Computed values

A neutral Bi vacancy in Na3Bi3Se4S2 (P-3m1) (Bi-rich) was studied in r2SCAN+rVV10, where its defect formation energy equals 3.78 eV. AgMgZnAlTe4 (I-4) was studied in r²SCAN, where its energy of formation equals -0.62 eV/atom. A P-on-S substitution in orthorhombic Li₂SiS₃ (Cmc2₁, no. 36) was studied in r2SCAN+rVV10, against HSE06's band edges, where its defect's donor level, below the conduction-band bottom equals 3.01 eV, its defect's acceptor level, above the valence-band top equals 1.71 eV, its defect's deepest level, from the nearer band edge equals 1.71 eV, its peak energy of the acceptor's emission equals 1.89 eV and its defect's classical barrier to capture equals 1.67 eV. The (0001) surface of kagome metal CsTi₃Bi₅ was studied in r2SCAN+rVV10, where its surface energy equals 0.28 J/m2. Within HSE06, monoclinic MgZn₅O₆ (C2, no. 5) is found to have a net moment of 0.00 μB/atom. Within r2SCAN+rVV10, orthorhombic Mg₂HfSn₂Se₈ (P2₁2₁2₁, no. 19) is found to have a volume of 25.7 Å³/atom. Zn4B6O13 (I-43m) was studied in HSE06, where its volume equals 9.1 Å³/atom. Experiment gives Zn4B6O13 (I-43m) a volume of 9.08 Å³/atom (300 K, diffraction). cubic CrGa₄ (Im3̄m, no. 229) was studied in r²SCAN, where its bulk modulus equals 101 GPa. Within r²SCAN, monoclinic CrTaO₄ (P2/c, no. 13) is found to have a net moment of 0.00 μB/atom. Within r²SCAN, Hf2Zr2C3Bi2 (P-3m1) is found to have a volume of 18.4 Å³/atom. Within r²SCAN, CoNiGe2 (Pmn21) is found to have an energy of formation of -0.18 eV/atom. monoclinic ordered K₀.₅Na₀.₅LaVO₄ (P2₁/m, no. 11) was studied in r²SCAN (remark: the magnetic order is undecided), where its net moment equals 0.14 μB/atom.